Formula & Symmetry & Case & Theory & Remark & Average volume per atom [A^3/atom] & measured \\
\hline
ordered Ga0.75Al0.25P & No. 38 & at p = 6 GPa & PBE+D3 & - & 19.3 & - \\
LiScSTe & No. 25 & -3% (001) biaxial strain & PET-OMat-S (machine-learned potential) & - & 22.0 & - \\
MgLa2TiO6 & P4/mmm & - & SevenNet-l3i5 (machine-learned potential) & - & 12.2 & MgLa2TiO6 (P21/c): volume = 12.10 Å³/atom (diffraction) \\
MoGeO4 & No. 119 & - & PET-OMAD-S (machine-learned potential) & - & 11.8 & - \\
ZrCo6Ge3Si3 & No. 187 & - & r2SCAN meta-GGA & - & 12.4 & - \\
Sn3S5Se & P3m1 & -1.5% uniaxial strain along [0001] & PBE+D3(BJ) & - & 22.6 & - \\
Sr3Ta2SnO9 & No. 123 & - & DFT (PBE) & - & 13.8 & - \\
FePtNi & No. 156 & - & EAM (force field) & - & 12.1 & - \\
ZrWTi2C4 & R-3m & +3% biaxial strain in the (0001) plane & MACE-MPA-0 (machine-learned potential) & - & 11.4 & - \\
PtSeTe & No. 156 & at p = 1 GPa & rVV10 & - & 23.5 & - \\
W4Se5Te3 & Pm & - & PBE+D3(BJ) & - & 21.6 & - \\
NiO & Fm-3m & -2% biaxial strain in the (001) plane & DFT (PBEsol) & not the ground state & 8.6 & unstrained NiO (Fm-3m): volume = 9.12 Å³/atom (diffraction) \\
CoAg2Al3 & P3m1 & -1% uniaxial strain along [1-100] & DFT (PBE) & - & 15.4 & - \\
ZrSnO4 & No. 65 & - & PET-OMat-S+D3(BJ) (machine-learned potential) & - & 12.7 & - \\
Cs3HBr2 & No. 187 & - & DFT (PBE) & - & 45.3 & - \\
B8 MgTe & - & -1% (10-10) biaxial strain & SevenNet-l3i5+D3(BJ) (machine-learned potential) & - & 25.2 & unstrained MgTe (P63mc): volume = 32.42 Å³/atom (diffraction) \\